{"compound": "monoclinic Ca2Cd3Se4Te", "space_group": "Cm", "system": "+2.25% [100] uniaxial strain", "method": "CAM-B3LYP", "calculated smallest direct gap [eV]": 4.375}
{"compound": "trigonal CsTaTeO6", "space_group": "P312", "method": "DFT-HSE06", "calculated smallest direct gap [eV]": 3.798, "hole mass (harmonic mean over directions) [m_e]": 1.926}
{"compound": "trigonal HfTi2S6 (hafnium titanium sulfide)", "space_group": "P-31m", "method": "vdW-DF-cx", "remark": "doubtful: the gap is so narrow that the bands may be crossed or inverted", "calculated smallest direct gap [eV]": 0.699}
{"compound": "K2ZnSe2", "space_group": "Ibam", "method": "DD-RSH-CAM", "calculated smallest direct gap [eV]": 4.100, "observed": "band gap 3.4 eV (powder, diffuse reflectance)"}
{"compound": "scheelite-type CaMoO4", "space_group": "I41/a", "system": "+1% biaxial strain in the (110) plane", "method": "DD-RSH-CAM", "calculated smallest direct gap [eV]": 6.471, "observed": "unstrained CaMoO4 (I41/a): band gap 3.87 eV (powder, optical band gap)"}
{"compound": "monoclinic TlAuI2 (thallium gold iodide)", "space_group": "C2/m", "system": "-1% [001] uniaxial strain", "method": "DD-r²SCANH", "calculated smallest direct gap [eV]": 3.586}
{"compound": "orthorhombic BaScLiSSe2", "space_group": "Cmcm", "system": "+2% biaxial (100) strain at constant perpendicular cell length", "method": "DFT-r2SCAN", "calculated smallest direct gap [eV]": 1.922}
{"compound": "bct silicon", "space_group": "I4/mmm", "system": "at 2 gigapascals", "method": "GW (G₀W₀@r²SCAN)", "calculated smallest direct gap [eV]": 0.979, "observed": "Si (Fd-3m) at ambient pressure: smallest direct gap 3.4 eV (298 K, at Γ)"}
{"compound": "F", "space_group": "C2/m", "method": "HSE06+D3", "calculated smallest direct gap [eV]": 6.150}
{"compound": "monoclinic ordered Ta0.5Nb0.5OBr2I", "space_group": "Cm", "method": "HSEsol", "calculated smallest direct gap [eV]": 1.790}
{"compound": "gamma-silicon nitride", "space_group": "Fd-3m", "system": "+4.5% [111] uniaxial strain", "method": "GFN1-xTB (tight binding)", "calculated smallest direct gap [eV]": 3.990, "observed": "unstrained Si3N4 (γ, spinel, Fd-3m): band gap 5.05 eV (direct)"}
{"compound": "Li3AgI4", "space_group": "I-42m", "method": "DD-r²SCANH", "calculated smallest direct gap [eV]": 5.638}
{"compound": "tetragonal B2AsSb", "space_group": "P-4m2", "system": "applied [100]–[001] shear of +1.5%", "method": "TM", "calculated smallest direct gap [eV]": 0.741}
{"compound": "GaAlS2Se", "space_group": "Cm", "method": "WC", "calculated smallest direct gap [eV]": 1.902}
{"compound": "β-beryllium oxide", "method": "evGW0@PBEsol", "calculated smallest direct gap [eV]": 10.29, "observed": "BeO (bromellite, P63mc): band gap 10.2 eV"}
{"compound": "rhombohedral Ba2CaZn3O3S3", "space_group": "R3", "system": "-4.5% biaxial (0001) strain at constant perpendicular cell length", "method": "DFT-PBEsol", "calculated smallest direct gap [eV]": 2.936}
{"compound": "cubic AgBC4N4 (silver tetracyanoborate)", "space_group": "P-43m", "system": "-3% [001] uniaxial strain", "method": "HISS", "calculated smallest direct gap [eV]": 6.741}
{"compound": "cubic TiSiO4 (titanium orthosilicate)", "space_group": "F-43m", "method": "mBEEF", "calculated smallest direct gap [eV]": 4.856}
{"compound": "rhombohedral ordered ZnS0.8Te0.2", "space_group": "R3m", "method": "GW (G₀W₀@r²SCAN)", "calculated smallest direct gap [eV]": 1.463}
{"compound": "NaGeSb", "space_group": "P63mc", "system": "+1% biaxial strain in the (0001) plane", "method": "GW (G₀W₀@HSE06)", "calculated smallest direct gap [eV]": 0.880}
{"compound": "rhombohedral PbCdSe2 (lead cadmium selenide)", "space_group": "R-3m", "system": "-1% [0001] uniaxial strain", "method": "GW (G₀W₀@r²SCAN)", "calculated smallest direct gap [eV]": 1.311}
{"compound": "WSTe", "space_group": "P-3m1", "system": "+2.4% biaxial strain in the (0001) plane, other dimensions held", "method": "B1WC", "calculated smallest direct gap [eV]": 1.949}
{"compound": "orthorhombic zinc silicon nitride", "space_group": "Pna2_1", "system": "applied [001]–[100] shear of +1.8%", "method": "MS1", "remark": "doubtful: the cell may not be fully relaxed", "calculated smallest direct gap [eV]": 3.944}
{"compound": "orthorhombic ordered Mg0.25Cd0.75Te", "space_group": "Pmm2", "system": "applied [001]–[010] shear of +2.4%", "method": "rev-vdW-DF2", "calculated smallest direct gap [eV]": 0.902}